Computed values

Formula	Space group	Case	Theory	Remark	Bulk resistivity at room temperature [uOhm cm]	measured
C15 ZrCo₂	-	+1.6% [001] uniaxial strain, lateral dimensions fixed	PBEsol	-	45.6	-
PtPd	I4₁/amd	-	PBEsol	-	12.6	-
Zr₃IrNi₂Zn₃	P-62m	-	PBEsol	-	55.9	-
Sc₂Ge	P4/nmm	-	PBEsol	-	61.5	-
LuPt	Cmcm	at the lattice parameters of YPt	r2SCAN	-	17.1	-
Ba2SrCd2	P-3m1	on the lattice of Ba2SrIn2	PBEsol	-	97.7	-
hexagonal palladium monotelluride	-	(10-10) in-plane biaxial strain of +2.4%	r2SCAN	-	30.7	unstrained PdTe (NiAs-type hexagonal, P63/mmc): resistivity 61.7 μΩ cm (single crystal, 300 K, four-probe resistivity)
Ta₄VC₂N₃	P3m1	-	r2SCAN	-	28.3	-
NbRhPtZn	I-4m2	-	PBEsol	-	24.5	-
VNb6In	Pm-3	-	PBEsol	-	69.7	-
Cu₅Sn	R32	-	r2SCAN	-	7.5	Cu5Sn (phase not stated): resistivity 27.5 μΩ cm (298 K)
Ti₆PdSb	Pm-3	-	r2SCAN	doubtful	87.6	-
HfTiSi	P4/nmm	-	PBEsol	-	33.7	-
RuNi₃Si₈	Pm-3m	under biaxial strain of +2.4% in the (001) plane, other dimensions fixed	PBEsol	-	14.6	-
PtPdNi₂Si₂	P4mm	-	r2SCAN	-	10.9	-
ScW₂B₄	Immm	-	r2SCAN	-	16.4	-